Within r2SCAN+rVV10, the (010) I3Br surface (P-1) is found to have a surface energy of 0.14 J/m². Within B3LYP, Y8V7O28(PO4) (I-4) is found to have a net moment of 0.00 μB per atom. YSc3Ni4 (P2_1/m) was studied in r²SCAN, where its net moment equals 0.00 μB per atom. ScHfRu2 (Fm-3m) was studied in r²SCAN, where its energy of formation equals -0.76 eV per atom. Ni4Pt5 (I4/mmm) was studied in r²SCAN, where its energy of formation equals -0.08 eV per atom. Within r2SCAN+rVV10, Mg2ZnSe2S (Cc) is found to have a net moment of 0.00 μB per atom. Ag2HgGeTe3S (Cm) was studied in the study of doping limits (r2SCAN+rVV10, against HSE06's band edges), where its n-type doping limit below the conduction-band bottom equals 0.16 eV. A neutral missing O atom in NaYIrO4 (Amm2) (O-rich) was studied in r²SCAN, where its defect formation energy equals 3.58 eV. Rb2LiPO4 (Cmc2_1) was studied in derived from the study of a defect (r2SCAN, against HSE06's band edges), and from the study of self-trapping (r2SCAN, with the carrier's self-interaction removed), where its cost of replacing a hole by a proton equals -0.31 eV. Experimentally, C22F14 (P21/c) has a band gap of 2.5 eV (film, 10 nm). Within HSE06, perfluoropentacene (C22F14) is found to have a computed band gap of 0.75 eV. Within r²SCAN, the (11-3) Ag13Ga5 surface (Pm) is found to have a surface energy of 0.87 J/m². Within HSE06, LiSi2P3 (Cc) is found to have a volume of 18.7 Å³ per atom. Within r²SCAN, Ca2Ti3O8 (C2/m) is found to have a depth of the self-trapped hole's level of 2.05 eV and a hole self-trapping energy of 0.711 eV. Within the study of a defect (r2SCAN+rVV10, against HSE06's band edges), an As substitutional on Se in Tl5Re6Se8Cl7 (R3c) is found to have a defect's formation energy in mid-gap, under the growth that favours it of 0.50 eV. AgFeMo2O8 (C2/m) was studied in r2SCAN+rVV10, where its net moment equals 0.00 μB per atom. Within r²SCAN, the (11-20) V5Si3B surface (P6_3/mcm) is found to have a work function of 4.68 eV.